First-principles data

1. NbSiAs [#129]: DFT (PBEsol) lattice constant a 3.475 Å, lattice constant c 7.875 Å, density 6.843 g/cm³, mean distance to the nearest neighbour 2.595 Å; vs experimental value: a = 3.491, c = 7.899 Å
2. PbCdSeTe [R3m], -3% uniaxial strain along [11-20]: hybrid DFT (HSE06) calculated band gap 0.5 eV